DFT results

rhombohedral neptunyl fluoride [No. 166] (+3% [11-20] uniaxial strain) was studied in LDA+U, where its magnetic moment per atom equals 0.20 μB per atom. CuCr2IO6 [R3] was studied in r2SCAN meta-GGA, where its magnetic moment per atom equals 0.60 μB per atom. Within WC, cubic Sr<sub>2</sub>RuAlO<sub>6</sub> [No. 225] (remark: not the ground state) is found to have a magnetic moment per atom of 0.25 μB per atom. trigonal V<sub>3</sub>Mn<sub>5</sub>Co<sub>3</sub>Zn [No. 156] (keeping the Nb<sub>3</sub>Mn<sub>5</sub>Co<sub>3</sub>Zn lattice) was studied in DFT (PBEsol) (remark: doubtful), where its magnetic moment per atom equals 0.13 μB per atom. SnCu3O4 [Pmm2] was studied in DFT (PBEsol), where its magnetic moment per atom equals 0.04 μB per atom. cubic Mn<sub>2</sub>CoGe [No. 216] (at a pressure of 16 GPa) was studied in DFT (PBEsol), where its magnetic moment per atom equals 0.75 μB per atom. In the lab, Mn2CoGe (F-43m) at ambient pressure shows a saturation moment per atom of 0.7475 μB (polycrystal, 5 K, SQUID). Within r2SCAN meta-GGA, trigonal Mn<sub>2</sub>SeTe [No. 156] (keeping the Cd<sub>2</sub>SeTe lattice) is found to have a magnetic moment per atom of 2.50 μB per atom. tetragonal IrNi<sub>8</sub> [No. 139] was studied in HSEsol, where its magnetic moment per atom equals 0.93 μB per atom. tetragonal CaNiO<sub>2</sub> [No. 123] was studied in PBEsol+SOC (remark: doubtful), where its magnetic moment per atom equals 0.12 μB per atom. monoclinic MoTlOCl<sub>4</sub> [No. 5] (uniaxial ε_[001] = +3%, ε<sub>⊥</sub> = 0) was studied in TASK, where its magnetic moment per atom equals 0.14 μB per atom. orthorhombic CoPt<sub>2</sub> [No. 71] (parallel spin configuration) was studied in AM05, where its magnetic moment per atom equals 0.88 μB per atom. orthorhombic AgFe<sub>2</sub>SbTe<sub>4</sub> [No. 39] (+2.4% biaxial strain in (001), no Poisson relaxation) was studied in HSE06 hybrid DFT, where its magnetic moment per atom equals 0.00 μB per atom.